Simulation summary

Within r2SCAN meta-GGA, tetragonal B2 Co1 Fe1 in I-4m2, #119 (remark: doubtful: it includes the strain energy of another functional's geometry) is found to have a formation energy from the elements of -0.27 eV atom⁻¹.
Within DFT (PBE), tetragonal Ba2 La1 O6 Ta1 in P4/mmm, #123 is found to have a formation energy from the elements of -2.84 eV atom⁻¹.
tetragonal niobium pentoxide (Nb2O5) in I4/mmm, #139 was studied in DFT (PBE), where its V/N equals 19.0 Å3/atom. Measurements on Nb2O5 (C2/c) find a volume of 11.91 Å³/atom (diffraction).
A sheet of HfSSe (on the lattice of PtSSe) was studied in DFT (PBE), where its E_vac − E_VBM equals 5.58 eV.
A two-dimensional (2D) nanosheet of Ge1 Sb2 Se2 Te2 was studied in LAK (remark: doubtful), where its E_vac − E_VBM equals 5.67 eV.
Within PBEsol+D3(BJ), cubic Au1 Ge1 Li2 in F-43m, #216 is found to have a calculated electronic band gap of 0.00 eV.
TaWAl6 in P4/mmm was studied in DFT (PBEsol), where its V/N equals 15.2 Å3/atom.
Heusler TiFe2Sn (biaxially strained by -1.6% in the (001) plane) was studied in AM05, where its calculated electronic band gap equals 0.00 eV.
hexagonal S1 Se1 Ti1 in P-6m2, #187 (P-6m2 chemical order, 0% hetero-pairs) was studied in PBE+D3(BJ), where its near-Fermi-level density of states (DOS, window half-width ≈ 0.4 eV) equals 0.410 states/eV per atom.
Within revPBE, a two-dimensional (2D) nanosheet of molybdenum trioxide (MoO3) (under an in-plane biaxial strain of +0.8%) is found to have an EA of 6.42 eV.
KO3Br in R3m was studied in GW (G0W0 from PBE), where its calculated minimum direct energy gap equals 5.972 eV.
Within r2SCAN meta-GGA, orthorhombic Al3 As1 In3 P5 in Pmm2, #25 (remark: doubtful: it includes the strain energy of another functional's geometry) is found to have a formation energy from the elements of -0.53 eV atom⁻¹.
Within r2SCAN meta-GGA, monoclinic Au1 Cu3 Sn4 in C2/m, #12 (+1.6% (001) biaxial strain, out-of-plane dimension fixed) is found to have a calculated electronic band gap of 0.00 eV.
hexagonal Cd1 Sc1 Si1 in P-6m2, #187 was studied in DFT (PBE), where its V/N equals 19.1 Å3/atom.
hexagonal Mo1 Re1 Te4 in P-6m2, #187 was studied in rev-vdW-DF2, where its V/N equals 25.5 Å3/atom.
orthorhombic B3 In2 N5 in Fmm2, #42 (P = 1.5 GPa) was studied in HSE06@PBE, where its calculated electronic band gap equals 2.83 eV.
orthorhombic Ge1 Sc2 Se2 Te2 in Imm2, #44 was studied in DFT-LDA, where its length of lattice vector a equals 5.536 angstrom, its unit-cell parameter b equals 5.631 angstrom, its lattice parameter c equals 11.02 angstrom, its crystal density equals 5.564 g cm⁻³, its mean nearest-neighbour (NN) spacing equals 2.669 angstrom and its minimum distance from Te to its nearest neighbors equals 2.773 angstrom.
rhombohedral Al1 Ga2 O6 Sc1 in R3, #146 (shear strain of +2.4% between the [11-20] and [1-100] directions) was studied in DFT (PBEsol), where its calculated minimum direct energy gap equals 3.848 eV.
Within WC, a two-dimensional (2D) nanosheet of S1 Se1 Zr1 is found to have an EA of 5.18 eV.
Within RPBE, tetragonal C2 Ta1 W1 in P4/mmm, #123 (biaxially strained by +0.75% in the (001) plane) is found to have a near-Fermi-level density of states (DOS, window half-width ≈ 0.2 eV) of 0.401 states/eV per atom and a mean Fermi speed of 8.378 10⁵ m/s.
Within Tersoff (force field), 2H-gallium arsenide (biaxially strained by -1.5% in the (0001) plane) is found to have a V/N of 22.2 Å3/atom. Experiment gives unstrained GaAs (F-43m) a volume of 22.59 Å³/atom (diffraction).
cubic Ba1 Br1 I1 in F-43m, #216 (in the unit cell of BaClI) was studied in DFT (PBEsol), where its mean nearest-neighbour (NN) spacing equals 3.377 angstrom and its average distance from the Br site to its 4 nearest neighbors equals 3.377 angstrom.
In2SbAs in P3m1 was studied in DFT (PBE) (remark: without LO-TO splitting), where its maximum zone-center phonon frequency (no LO-TO splitting) equals 195 cm^-1.
monoclinic Lu1 O7 Sc1 Si2 in C2, #5 was studied in DFT (PBE), where its calculated minimum direct energy gap equals 4.889 eV.